{"formula": "rutile germanium dioxide", "case": "(001) in-plane biaxial strain of +2%", "xc": "GW (G0W0 from PBE)", "calculated bandgap energy [eV]": 2.57, "expt.": "unstrained GeO2 (rutile, P42/mnm): band gap 4.68 eV (10 K, optical absorption)"}
{"formula": "NiCoIrNb", "sg": "No. 47", "xc": "PET-OMat-S (machine-learned potential)", "isotropic shear modulus μ (Hill approximation) [GPa]": 125.7, "Young's modulus (Voigt–Reuss–Hill average) [GPa]": 319.8, "Poisson's ratio (Hill)": 0.272, "longitudinal wave speed c_L in a polycrystal [km s⁻¹]": 5.662, "shear sound speed (polycrystalline) [km s⁻¹]": 3.168, "Debye temperature derived from elastic moduli [K]": 442.6}
{"formula": "Al2ScLuO6", "sg": "No. 123", "xc": "DFT (PBEsol)", "ΔE_f [eV atom⁻¹]": -3.10}
{"formula": "SnGeSi", "sg": "P3m1", "xc": "DFT (PBEsol)", "ΔE_f [eV atom⁻¹]": 0.11}
{"formula": "MnFe2Pt3Ni6", "sg": "Pmm2", "xc": "DFT (PBE)", "net spin moment [μB per atom]": 1.21}
{"formula": "SnCsClI2", "sg": "No. 47", "xc": "HSE06@PBE", "calculated minimum vertical band gap [eV]": 2.431}
{"formula": "Sn4Cu3Pt", "sg": "No. 10", "xc": "DFT (PBE)", "lowest ω_opt(Γ) (< 0 if imaginary) [cm-1]": 40.94}
{"formula": "InScSe3", "sg": "No. 156", "xc": "GW (G0W0 from PBE)", "calculated bandgap energy [eV]": 1.92}